Pb2LuSbO6 (space group Fm-3m) by r²SCAN => V/N 14 Å3/atom
RaThBr6 (space group Cmme) by r2SCAN+rVV10 => V/N 34 Å3/atom
MoNiAs2 (space group P63/mmc) by r²SCAN => V/N 15 Å3/atom
AgInSe2 (space group Ibam) by r2SCAN+rVV10 => V/N 24 Å3/atom [observed: AgInSe2 (I-42d): volume 27.27 Å³/atom (diffraction)]
silver fluoride (space group P63/mmc) by r2SCAN+rVV10 => V/N 14 Å3/atom [observed: AgF (Fm-3m): volume 14.89 Å³/atom (diffraction)]
VMo4GeB2 (space group I4/mcm) by r²SCAN => V/N 12 Å3/atom
Ni9O8(O2) (space group P-3m1) by r2SCAN+U => V/N 9 Å3/atom
Ba2YBiO6 (space group R-3) by r²SCAN => V/N 16 Å3/atom [observed: Ba2YBiO6 (Fm-3m): volume 15.73 Å³/atom (diffraction)]
LiBeAs (space group P63/mmc) by r2SCAN+rVV10 => V/N 15 Å3/atom [observed: LiBeAs (P4/nmm): volume 14.57 Å³/atom (diffraction)]
MnFe2As (space group Cmcm) by r²SCAN => V/N 14 Å3/atom
rock-salt LaN (space group Fm-3m) by BEEF-vdW => V/N 19 Å3/atom [observed: volume 18.30 Å³/atom (diffraction)]
silver bismuth telluride (space group R-3m) by r²SCAN => V/N 30 Å3/atom [observed: AgBiTe2 (P-3m1): volume 29.89 Å³/atom (diffraction)]
TlVCl3 (space group P63/mmc) by r2SCAN+U+rVV10 => V/N 24 Å3/atom
KRuN (space group P4/nmm) by r2SCAN+rVV10 => V/N 22 Å3/atom
Cu2HfS2Cl2 (space group P-3m1) by r2SCAN+rVV10 => V/N 20 Å3/atom
Na5Mn6Sb4As2 (space group Cmm2) by r²SCAN => V/N 24 Å3/atom
Li3Ni4SnO8 (space group C2/m) by r²SCAN => V/N 9 Å3/atom
ordered K0.5Li0.5BeH3 (space group C2) by r²SCAN => V/N 11 Å3/atom
LuNi2H6 (space group P6/mmm) by r²SCAN => V/N 7 Å3/atom
Ti2MoSi6 (space group C222) by r²SCAN => V/N 14 Å3/atom
BaGa2As2 (space group I4/mmm) by r²SCAN => V/N 25 Å3/atom [observed: BaGa2As2 (P21/c): volume 25.62 Å³/atom (200 K, diffraction)]
Ba12Ni2Sn5 (space group P3), NM calculation by r²SCAN => V/N 41 Å3/atom
K2AgCoF6 (space group Fm-3m) by r2SCAN+U => V/N 15 Å3/atom
NaLiO (space group C2/m) by r²SCAN => V/N 11 Å3/atom